r²SCAN run on CuGa₃As₂Se₂ (space group P4̄m2, No. 115) finished: B0 = 71 GPa
r²SCAN run on ZnCr₂O₄ (zinc chromite) (space group Fd3̄m, No. 227) finished: B0 = 200 GPa [observed: bulk modulus 183.1 GPa (spinel)]
r²SCAN run on Lu₃Rh₂In₃ (space group P6̄2m, No. 189) finished: B0 = 93 GPa
r²SCAN run on D019 Ni₃Sn finished: B0 = 187 GPa
r2SCAN+rVV10 run on SrGeSe₂ (space group Pnma, No. 62) finished: B0 = 33 GPa
r²SCAN run on Ti₂GeC MAX phase finished: B0 = 166 GPa [observed: bulk modulus 211 GPa (298 K, compression)]
r²SCAN run on LaAu4In2 (space group I4/mmm) finished: B0 = 103 GPa
r²SCAN run on B20 cobalt monosilicide finished: B0 = 247 GPa [observed: bulk modulus 207 GPa]